crystal; symmetry; method; remark; result; experiment
Am2UN4; Pbam; HSE06; -; calculated least direct gap 1.65 eV; -
Ti4GeSiC2; P-6m2; r²SCAN; -; "electrons per atom (filled shells, Ti 3d) 2.9; band centre from the Fermi level (filled shells, Ti 3d) -2.67 eV; electrons per atom (filled shells, Ge 4s) 1.5; band centre from the Fermi level (filled shells, Ge 4s) -8.77 eV; electrons per atom (filled shells, Ge 4p) 2.9; band centre from the Fermi level (filled shells, Ge 4p) -3.28 eV"; -
CoCdLa2O6; R-3; HSE06; -; calculated least direct gap 2.77 eV; -
In5AgCa2; Cmcm; r²SCAN; -; "width of hyperbolic range 0.00 eV; mean interband ε2 from 800 to 2500 nm 43"; -
AlMg4La15; P4/mmm; r²SCAN; -; states at the Fermi level 1.16 per eV per atom; -
La3BaSe4; Cmmm; r2SCAN+rVV10; -; "mean Bader basin volume (Ba) 26.4 Å³; mean Bader basin volume (La) 24.1 Å³; mean Bader basin volume (Se) 34.7 Å³"; -
Bi3SbSe6; P21/m; r2SCAN+rVV10; -; "electrons per atom (filled shells, Se 4p) 4.5; band centre from the valence band top (filled shells, Se 4p) -2.24 eV"; -
Ga3Ag6Ba2; P-62m; r²SCAN; -; "nearest neighbours (Ag–Ga) 2.65 Å; nearest neighbours (Ba–Ag) 3.36 Å"; -
Ni2BiBP2O10; P21/m; r2SCAN+U; -; sizes of spin moments (with spin-orbit coupling, Ni) 1.73 μB; -
FeK3As2; Ibam; r2SCAN+rVV10; -; distance to the next valence band of its spin 0.00 eV; -
ZnAu5La; I-4m2; r²SCAN; -; "mean Bader charge (La) 1.73 e; mean Bader charge (Au) -0.47 e; mean Bader charge (Zn) 0.60 e"; -
ScHo2Tl3Se6; C2/m; HSE06; 4f levels left out; calculated band gap 1.47 eV; -
ZrTaN3; Pnma; r²SCAN; -; "field gradient Vzz (Zr) -10.3 ×10²¹ V/m²; field gradient's asymmetry (Zr) 0.43; quadrupole coupling size (Zr) 44.0 MHz; highest NQR line (Zr) 12.8 MHz; field gradient Vzz (Ta) 21.8 ×10²¹ V/m²; field gradient's asymmetry (Ta) 0.91"; -
CuY4S2; Cmcm; r²SCAN; -; bulk modulus 76 GPa; -
RbVO3; Pbcm; GW (G₀W₀@r2SCAN); -; calculated band gap 5.64 eV; band gap 3.1 eV (powder, 295 K, diffuse reflectance)
Zn5Cu2La; Immm; r²SCAN; -; "electrons per atom (filled shells, La 5d) 2.8; band centre from the Fermi level (filled shells, La 5d) -2.03 eV; electrons per atom (filled shells, La 4f) 0.2; band centre from the Fermi level (filled shells, La 4f) -1.58 eV; electrons per atom (filled shells, Cu 3d) 9.8; band centre from the Fermi level (filled shells, Cu 3d) -3.32 eV"; -
Ag2LiNaCl4; Pmn21; r2SCAN+rVV10; -; "electron mass (along c) 0.32 m_e; electron mass (along b) 0.32 m_e; electron mass (along a) 0.33 m_e"; -
Ti2Se; C2/m; HSE06; -; sizes of the largest moments within atomic spheres (Ti) 0.98 μB; -
Al2AuPd8; Immm; r²SCAN; -; "field gradient Vzz (Al) -1.18 ×10²¹ V/m²; field gradient's asymmetry (Al) 0.34; quadrupole coupling size (Al) 4.19 MHz; highest NQR line (Al) 1.23 MHz"; -
Zn3Pt2Sc4; P-3m1; r²SCAN; -; "elastic constant (C11) 166 GPa; elastic constant (C12) 85.7 GPa; elastic constant (C13) 65.0 GPa; elastic constant (C33) 141 GPa; elastic constant (C44) 30.4 GPa; elastic constant (C14) 9.4 GPa"; -
HoNaSe2; R-3m; r2SCAN+rVV10; -; "field gradient Vzz (Na) -0.107 ×10²¹ V/m²; field gradient's asymmetry (Na) 0.00; quadrupole coupling size (Na) 0.269 MHz; highest NQR line (Na) 0.135 MHz; field gradient Vzz (Se) -0.009 ×10²¹ V/m²; field gradient's asymmetry (Se) 0.00"; -
CeNa2K2O4; C2/m; r²SCAN; -; "mean Bader charge (K) 0.80 e; mean Bader charge (Na) 0.84 e; mean Bader charge (Ce) 2.25 e; mean Bader charge (O) -1.38 e"; -
SnAg3; Pmm2; r²SCAN; metallic, and in good metals electrons carry most of the heat; "electronic thermal conductivity by Wiedemann Franz at 300 K (PBEsol) 93 W/(m K); bulk over shear modulus 3.83; longitudinal sound speed 3.43 km/s; transverse sound speed 1.51 km/s; mean sound speed 1.71 km/s; Debye temperature 190 K; minimum lattice thermal conductivity 0.50 W/(m K)"; -
Al4PtGe; P4/mmm; r²SCAN; -; states at the Fermi level 0.20 per eV per atom; -
IrRhBa2; R3m; r2SCAN+rVV10; -; "resistivity times mean free path along worst axis 145 ×10⁻¹⁶ Ω m²; spin polarisation of current 17 %"; -
LaCa3Sb3; P213; r2SCAN+rVV10; -; "gap slope with pressure -23.5 meV/GPa; calculated gap slope with log volume 1.09 eV; calculated least direct gap slope with log volume 1.44 eV; hydrostatic bulk modulus 46.3 GPa"; -
L12 InPt3; Pm-3m; r²SCAN; metallic, and in good metals electrons carry most of the heat; "electronic thermal conductivity by Wiedemann Franz at 300 K 35 W/(m K); bulk over shear modulus 3.26; longitudinal sound speed 4.15 km/s; transverse sound speed 1.94 km/s; mean sound speed 2.18 km/s; Debye temperature 257 K; minimum lattice thermal conductivity 0.70 W/(m K)"; Debye temperature 272 K (Cu3Au type, calorimetric, extrapolated to 0 K)
Mn5Sr6O15; R32; r2SCAN+U shifted to the HSE06 gap; -; "calculated onset above band gap 0.09 eV; onset of direct absorption at 10 per μm 3.72 eV; direct absorption at 589 nm 0.00 per μm; efficiency of an ideal solar cell 0.5 μm thick by direct absorption 5.7 %"; -
UGa2PbBr8; P2/m; r2SCAN+U; -; "other spins edge below the valence band top 0.01 eV; other spins edge above the conduction band bottom 0.98 eV"; -
Ru2Ca2O7; Ima2; r²SCAN; -; "bulk over shear modulus 1.80; longitudinal sound speed 7.49 km/s; transverse sound speed 4.23 km/s; mean sound speed 4.71 km/s; Debye temperature 610 K; minimum lattice thermal conductivity 1.7 W/(m K)"; -
IrCuBiO6; Pc; r2SCAN+U; -; volume 11.8 Å³ per atom; -
Cu4PdU; F-43m; r²SCAN; -; "states at the Fermi level per eV per atom of its element (U 6d) 0.60; states at the Fermi level per eV per atom of its element (U 5f) 1.74; states at the Fermi level per eV per atom of its element (Pd 4d) 0.13; states at the Fermi level per eV per atom of its element (Cu 3d) 0.083"; -